First-principles data

Calculations on NaCl-type MgTe with r²SCAN yield a volume of 26.3 Å³ per atom. When MgTe (P63mc) is measured, the volume is 33.00 Å³/atom (diffraction). Calculations on Ca$_{3}$In$_{2}$As$_{4}$ (space group C2/m) with HSE06 yield a volume of 28.2 Å³ per atom. Calculations on MgScIrRh (space group F$\bar{4}$3m) with PBEsol yield a volume of 15.4 Å³ per atom. With r²SCAN+rVV10+SOC, we obtain for ordered Sn$_{0.6}$Si$_{0.3}$Ge$_{0.1}$ (space group R3m) a volume of 28.7 Å³ per atom. Calculations on Sr2Ca2SbBiO (space group I4mm) (-2% uniaxial strain along [001]) with MACE-MPA-0 (machine-learned potential) yield a volume of 28.6 Å³ per atom. With rev-vdW-DF2, we obtain for CdCN$_{2}$ (space group R$\bar{3}$m) (+0.5% biaxial strain parallel to (0001)) a volume of 13.6 Å³ per atom. As measured, unstrained CdCN2 (R-3m) has a volume of 13.10 Å³/atom (diffraction). Calculations on ordered Sb$_{2}$Te$_{2}$Se$_{0.5}$S$_{0.5}$ (space group P2/m) with rVV10 yield a volume of 31.6 Å³ per atom. Calculations on Zr$_{2}$RuIn (space group P4/mmm) (under an applied pressure of 8 GPa) with HSE06 yield a volume of 18.7 Å³ per atom.